Experimentally, unstrained Ti5Ga4 (Ti5Ga4 type, P63/mcm) has a = 7.861, c = 5.452 Å. We ran DFT (r2SCAN) on the Ti-Ga compound Ti5Ga4 [P63/mcm] (uniaxially strained by +1% along [0001]) and found that its unit cell dimension a is 7.811 angstrom, its length of lattice vector c is 5.453 angstrom, its density is 5.973 g cm⁻³, its mean nearest-neighbor separation is 2.642 angstrom, its minimum distance from Ga to its nearest neighbors is 2.606 angstrom and its distance from gallium to the furthest atom in its first coordination sphere is 2.824 angstrom.
When an isolated sheet of FeSe (iron(II) selenide) (strained +0.8% along both in-plane axes) is calculated with DFT (PBEsol) (remark: doubtful; without LO-TO splitting), the highest phonon wavenumber at q = 0 (without LO–TO splitting) is 342 cm⁻¹.
We ran DFT (PBE) on the tantalum niobium nitride TaNbN [P4/nmm] (uniaxially strained by -0.8% along [110]) and found that its density of states within about 0.2 eV of the Fermi energy is 0.550 states/eV per atom.
We ran rev-vdW-DF2 on ScB3N4 [P-6m2] and found that its volume per atom is 10.8 Å^3/atom.
Measurements on Al0.5Ga1.5O3 (alloy, monoclinic beta, C2/m) find a band gap of 5.15 eV (film, XPS energy loss onset). When the gallium aluminum oxide Ga3AlO6 [R3] ((0001)-plane biaxial strain: +3%) is calculated with DFT-LDA, the calculated smallest valence-to-conduction band gap at the same k-point is 2.487 eV.
When In4As3P [P-43m] (uniaxially strained by +1.5% along [001]) is calculated with PBE0, the calculated E_gap is 0.00 eV.
When the tantalum niobium oxide TaNbO5 [I4mm] is calculated with HSE06@PBE, the calculated E_gap is 3.17 eV.
We ran DFT (PBE) on the chromium iron boride CrFeB2 [I41md] (uniaxially strained by -1% along [110]) and found that its magnetic moment is 0.48 μ_B/atom.
We ran HSE06@PBE on the magnesium zinc telluride MgZn2Te3 [P3m1] ((11-20)-plane biaxial strain: +0.8%) and found that its calculated smallest valence-to-conduction band gap at the same k-point is 2.032 eV.
We ran PBE+D3(BJ) on HfReS2Se2 [P-6m2] and found that its density is 7.893 g cm⁻³, its mean nearest-neighbor separation is 2.530 angstrom, its unit cell dimension a is 3.425 angstrom, its length of lattice vector c is 12.15 angstrom and its ⟨dNN⟩ (Hf site, 6-fold coordination) is 2.633 angstrom.
We ran revPBE on the scandium gallium oxide ScGaO3 [R32] and found that its electron band mass is 0.44 mₑ.
When CuGaSiO4 [Cc] ((001) biaxial strain, ε∥ = +3%, ε⊥ = 0) is calculated with DFT (PBE), the electron band mass is 1.26 mₑ.
Experiment gives unstrained NiSi (Pnma) a band gap of 0 eV (metallic, no gap). When NiSi [Pmmn] (+3.6% biaxial strain in the (001) plane) is calculated with LDA (VWN), the calculated E_gap is 0.00 eV.
When the magnesium zinc oxide MgZn2O3 [P3m1] (P3m1 configuration, 17% heteroatomic pairs) is calculated with DFT-LDA (remark: doubtful: it includes the strain energy of another functional's geometry), the energy relative to the P3m1 ordering with 33% unlike pairs is 2.286 meV/atom.
When the titanium tantalum niobium carbide TiTa2NbC4 [Cmmm] ((001)-plane biaxial strain: -1.6%) is calculated with DFT (PBE), the volume per atom is 10.7 Å^3/atom.
We ran DFT (PBEsol) on the gadolinium gold gallium phosphide Gd2Au2GaP [P-6m2] and found that its total DOS at the Fermi energy is 0.616 states/eV per atom, its DOS spin polarization near EF is 18.87 % and its highest spin magnetic moment among all atomic sites is 6.967 Bohr magnetons.